Calculated properties

Measurements on Fe (Im-3m) at ambient pressure find an ordered moment of 2.2 μB (for Fe, neutron scattering) and a plasma energy of 4.09 eV (Drude fit by eye to infrared optical constants).
Q: What does RPBE give for bcc Fe (Im-3m) (at 2 GPa)?
A: The average DOS within approximately ±0.2 eV of the Fermi level is 0.978 states/eV per atom, the average electron speed at the Fermi level is 3.844 10⁵ m/s, the DOS spin polarization near EF is 42.54 %, the maximum spin magnetic moment on a single atom is 2.238 Bohr magnetons, the orientationally averaged unscreened plasma frequency is 6.553 eV and the directionally averaged resistivity–mean free path product is 5.598 10⁻¹⁶ Ω m².

Q: What does DFT (PBEsol) give for MoCrC₂ (No. 194) (-1% (0001) biaxial strain) (remark: doubtful: the average over energy may be far from the value at the Fermi level itself, and can even change the other way)?
A: The average DOS within approximately ±0.2 eV of the Fermi level is 0.308 states/eV per atom.

Task: estimate the MACE-MPA-0 (machine-learned potential) result for GaP (No. 186) (at the lattice parameters of GaAs).
Answer: softest optical mode frequency at q = 0 (negative if unstable) 82.41 cm^-1

Q: What does DFT (PBEsol) give for CsRbW₄N₁₂ (No. 216) (at the lattice parameters of CsRbW₄O₁₂)?
A: The ⟨dNN⟩ is 2.095 Å and the avg. NN distance at the N site (2 neighbors) is 1.959 Å.

Q: What does MACE-MPA-0 (machine-learned potential) give for FeNiSi2O6 (R-3)?
A: The incompressibility is 111 GPa.

Task: estimate the DFT (PBE) result for Ca₂TiTaO₆ (No. 123).
Answer: V/N 12.4 Å³/atom

Task: estimate the DFT (PBE) result for RbKHgO2 (I4mm) (+2.4% uniaxial strain along [001]) (remark: without LO-TO splitting).
Answer: highest-frequency Γ mode without LO–TO splitting 573 cm^-1

Q: What does DFT (PBEsol) give for a two-dimensional (2D) nanosheet of Tl₂S?
A: The electron affinity is 3.48 eV.

Q: What does PBE+rVV10L give for ordered Hf₀.₂₅Zr₀.₇₅S₂ (No. 15)?
A: The electron effective mass m* is 0.74 m_0.

Q: What does DFT (PBE) give for Sr₂ZrTiO₆ (No. 87) (remark: doubtful: it includes the strain energy of another functional's geometry)?
A: The ΔE (vs. P4/mmm phase) is -26.25 meV atom⁻¹.

Measurements on LiH (Fm-3m) find a density of 783 kg/m³ (298 K, 7Li isotope) and a = 4.08 Å (NaCl type, 298 K).
Q: What does DFT (PBEsol) give for LiH (No. 225)?
A: The volumetric mass density is 0.842 g/cm3, the ⟨dNN⟩ is 1.986 Å, the a is 3.973 Å and the avg. NN distance at the H site (6 neighbors) is 1.986 Å.

Experiment gives MgGeN2 (Pna21) a band gap of 4.28 eV (film, optical transmittance).
Q: What does PBE+D3 give for MgGeN₂ (No. 156) (+1.6% uniaxial deformation along [0001], cell otherwise fixed) (remark: doubtful: the gap is so narrow that the bands may be crossed or inverted)?
A: The computed E_gap is 0.13 eV.

Task: estimate the DFT (LDA) result for WSeTe (No. 187) (remark: doubtful: it includes the strain energy of another functional's geometry).
Answer: formation energy per atom -0.25 eV per atom

Measurements on Sn (Fd-3m) find a volume of 34.19 Å³/atom (diffraction).
Q: What does DFT (PBEsol) give for alpha-Sn (Fd-3m)?
A: The V/N is 34.8 Å³/atom.

Task: estimate the DFT (LDA) result for AlBN₂ (No. 187).
Answer: computed direct band gap 1.752 eV

Task: estimate the vdW-DF-cx result for WNbS₄ (No. 187).
Answer: average DOS within approximately ±0.2 eV of the Fermi level 0.432 states/eV per atom

Task: estimate the DFT (PBEsol) result for Al₂ScInN₄ (No. 10) (under uniaxial strain of +2.4% in the [001] direction).
Answer: strain energy 6.695 meV atom⁻¹ and uniaxial stress σ (positive in tension) 8.803 GPa

Q: What does PBE+rVV10L give for ReNBr (No. 187)?
A: The average DOS within approximately ±0.2 eV of the Fermi level is 0.653 states/eV per atom.

Task: estimate the rigid-ion Morse (force field) result for Ba₂SrTi₃O₉ (No. 65) (P = 5 GPa).
Answer: V/N 12.2 Å³/atom

Task: estimate the r2SCAN+D3(BJ) result for AuCuSn₂ (No. 162) (under uniaxial strain of +2.4% in the [11̄00] direction).
Answer: average DOS within approximately ±0.4 eV of the Fermi level 0.318 states/eV per atom, strain energy 2.028 meV atom⁻¹ and uniaxial stress σ (positive in tension) 1.165 GPa

Task: estimate the SevenNet-0 (machine-learned potential) result for Ruddlesden-Popper Sr2ZrO4 (I4/mmm).
Answer: V/N 16.0 Å³/atom

Task: estimate the MS2 result for B₂NP (No. 160).
Answer: V/N 8.7 Å³/atom

Task: estimate the DFT (PBE) result for Nb₃MoSi₄ (No. 6).
Answer: formation energy per atom -0.48 eV per atom

Task: estimate the HSE03 result for a two-dimensional (2D) nanosheet of SnAsSe₃.
Answer: computed direct band gap 1.129 eV